{"compound": "MoNbNi6", "space_group": "Pmm2", "method": "r²SCAN", "volume [Å³/atom]": 11.8}
{"compound": "C2IrV4", "space_group": "Cmcm", "method": "r²SCAN", "volume [Å³/atom]": 11.3}
{"compound": "As2K2MgO10W", "space_group": "P1", "method": "r²SCAN", "volume [Å³/atom]": 15.2}
{"compound": "Cs2ZnTe2", "space_group": "Ibam", "method": "r2SCAN+rVV10", "volume [Å³/atom]": 41.9}
{"compound": "cubic Laves phase Rh2Y", "experimental value": "volume 17.56 Å³/atom (diffraction)", "method": "r²SCAN", "volume [Å³/atom]": 17.6}
{"compound": "In4K3Pt4", "space_group": "I-43m", "method": "r²SCAN", "volume [Å³/atom]": 25.7}
{"compound": "SeTeZn2", "space_group": "P-4m2", "method": "HSE06+D3", "volume [Å³/atom]": 24.8}
{"compound": "Mo8O32TiZr3", "space_group": "C2", "method": "r2SCANh", "volume [Å³/atom]": 12.7}
{"compound": "BaSi2-type BaGe2", "experimental value": "BaGe2 (I41/amd): volume 27.93 Å³/atom (diffraction)", "method": "HSE", "volume [Å³/atom]": 30.6}
{"compound": "Pd3S4Tl2", "space_group": "Fmmm", "method": "r2SCAN+rVV10", "volume [Å³/atom]": 21.8}
{"compound": "HgC4N2H14Br4", "space_group": "P21/c", "method": "r2SCAN+D4", "volume [Å³/atom]": 12.2}
{"compound": "AlO", "space_group": "Pnnm", "method": "r²SCAN", "volume [Å³/atom]": 14.4}
{"compound": "wurtzite GaP", "space_group": "P63mc", "experimental value": "GaP (F-43m): volume 20.24 Å³/atom (diffraction)", "method": "GGA-PBEsol", "volume [Å³/atom]": 20.1}
{"compound": "Co2Nb4PdS12", "space_group": "C2/m", "method": "r2SCAN+rVV10", "volume [Å³/atom]": 18.9}
{"compound": "Cd3O4Sr", "space_group": "Cmmm", "method": "HSE", "volume [Å³/atom]": 13.9}
{"compound": "Sr2IrZnH", "space_group": "R3m", "method": "rev-vdW-DF2", "volume [Å³/atom]": 24.8}
{"compound": "Co7Fe9", "space_group": "Pm-3m", "method": "r²SCAN", "volume [Å³/atom]": 11.4}
{"compound": "Cu3Ta7O19", "space_group": "P63/m", "method": "r²SCAN", "volume [Å³/atom]": 11.7}
{"compound": "Nb3N2", "space_group": "R-3c", "method": "r²SCAN", "volume [Å³/atom]": 12.4}
{"compound": "InTeSe", "space_group": "C2/m", "method": "r2SCAN+rVV10", "volume [Å³/atom]": 32.8}
{"compound": "Br2ITb", "space_group": "C2/m", "method": "rev-vdW-DF2", "volume [Å³/atom]": 37.6}
{"compound": "NbS4Ta", "space_group": "Pm", "method": "optB86b-vdW", "volume [Å³/atom]": 19.4}
{"compound": "MoRuV2", "space_group": "Fm-3m", "method": "GGA-PBEsol", "volume [Å³/atom]": 13.5}
{"compound": "Y4BiSe2", "space_group": "Cmcm", "method": "r²SCAN", "volume [Å³/atom]": 27.2}
{"compound": "B32C16La16MnPd31", "space_group": "I-42m", "method": "r²SCAN", "volume [Å³/atom]": 13.4}
{"compound": "MnSe5Ti", "space_group": "P21/m", "method": "r2SCAN+rVV10", "volume [Å³/atom]": 21.7}
{"compound": "PrPt3Cu2", "space_group": "P6/mmm", "method": "r²SCAN", "volume [Å³/atom]": 17.2}
{"compound": "Ba3Ho4O9", "space_group": "R32", "experimental value": "Ba3Ho4O9 (R3): volume 16.86 Å³/atom (diffraction)", "method": "r²SCAN", "volume [Å³/atom]": 16.8}
{"compound": "As4PrTh3", "space_group": "Cmmm", "method": "r2SCAN+rVV10", "volume [Å³/atom]": 27.1}
{"compound": "Ag13In2", "space_group": "P-1", "method": "r²SCAN", "volume [Å³/atom]": 17.9}
{"compound": "β′-Mg9Si5", "method": "r2SCAN+rVV10", "volume [Å³/atom]": 19.3}
{"compound": "cubic BaO3Ti", "space_group": "Pm-3m", "experimental value": "volume 12.87 Å³/atom (diffraction)", "method": "r²SCAN", "volume [Å³/atom]": 12.7}